Calculated properties

| crystal | space group | system | theory | remark | result | experimental value |
|---|---|---|---|---|---|---|
| HgNCl | P2₁/c | at 4 GPa | r2SCAN | - | computed band gap 1.19 eV | - |
| AuInSeTe | R3m | - | PBE | - | volume 32.2 Å³/atom | - |
| SrBa₃O₂I₄ | Cm | uniaxial strain ∥ [010]: -1.2% | MACE-MPA-0 (machine-learned potential) | - | volume 36.0 Å³/atom | - |
| PtCrS₄ | P2/m | uniaxial strain ∥ [001]: -1.5% | rev-vdW-DF2 | - | density of states within about 0.2 eV of the Fermi level 0.445 states/eV per atom; spin polarisation near the Fermi level 40.78 %; largest spin moment on one atom 2.490 μB; energy relative to the unstrained cell 1.399 meV/atom; uniaxial stress, positive in tension -1.585 GPa | - |
| InIrP | F4̄3m | - | TPSS | - | volume 18.8 Å³/atom | - |
| Cs₃P | Fm3̄m | at 2 GPa | PBE+D3(BJ) | - | volume 36.1 Å³/atom | - |
| TiFeBiPbO₆ | Imm2 | -1.5% biaxial strain parallel to (100), zero out-of-plane strain | PBEsol | - | hole mass (harmonic mean over directions) 1.823 m_e; largest spin moment on one atom 3.856 μB; energy relative to the unstrained cell 4.613 meV/atom; mean in-plane stress, positive in tension -3.429 GPa | - |
| SnSi₅ | P2/m | - | PW91 | doubtful: it includes the strain energy of another functional's geometry | energy of formation 0.09 eV/atom | - |
| CsCu2Br3 | Cmcm | - | PBE | - | lattice constant a 10.66 Å; lattice constant b 13.72 Å; lattice constant c 5.329 Å; density 4.255 g/cm³; mean distance to the nearest neighbour 2.680 Å | a = 9.871, b = 12.348, c = 5.813 Å (diffraction, on the paper's own axes) |
| BaSrVO4 | Pna21 | - | r2SCAN | - | net moment 0.14 μB/atom | - |
| VFeLa₂O₆ | P4/mmm | - | PBE | - | energy of formation -2.62 eV/atom | - |
| Pb₂ZrTiO₆ (PZT 50/50) | P4mm | -3% biaxial strain parallel to (001), zero out-of-plane strain | AM05 | doubtful | mean electron mass 0.76 m_e | - |
| Ba₂FeTaO₆ (barium iron tantalate) | P4/mmm | - | HSE03 | - | net moment 0.50 μB/atom | - |
| Pb₄SSeTe₂ | Pm | - | LDA | doubtful | mean electron mass 0.68 m_e | - |
| Fe₄NbY | F4̄3m | - | LDA | doubtful: it includes the strain energy of another functional's geometry | energy of formation -0.09 eV/atom | - |
| InPS4 | I-4 | -2% biaxial strain in the (001) plane | PBE | - | static permittivity 9.1 | - |
| Cd2SSe | P-4m2 | +3% biaxial strain in the (001) plane | PET-OMat-S (machine-learned potential) | without LO-TO splitting | top optical phonon 226 cm-1 | - |
| CdNaBO₃ | C2/c | - | PBEsol+D3(BJ) | - | computed smallest direct gap 2.052 eV | - |
| Si₂CGe | R3m | - | r2SCAN | doubtful: it includes the strain energy of another functional's geometry | energy of formation 0.36 eV/atom | - |
| cubic perovskite VCaO₃ | - | at 2.5 GPa | SevenNet-l3i5 (machine-learned potential) | - | volume 11.2 Å³/atom | - |
| Zn₃LiSbO₆ | R3̄c | - | PBE | - | computed smallest direct gap 1.554 eV | - |
| MoPt2Ni3Si6 | P4mm | - | optB88-vdW | - | density of states within about 0.4 eV of the Fermi level 0.351 states/eV per atom | - |
| Li₄GeCO₆ | C2 | at 8 GPa | r2SCAN | - | lattice constant b 5.220 Å; lattice constant c 5.364 Å; density 3.270 g/cm³; mean distance to the nearest neighbour 1.616 Å; shortest distance from O to its first shell of neighbours 1.260 Å; longest distance from O to its first shell of neighbours 1.906 Å | - |
| Sn₄Ni₃Co₃TeS₃ | Cm | - | PBE | - | volume 16.9 Å³/atom | - |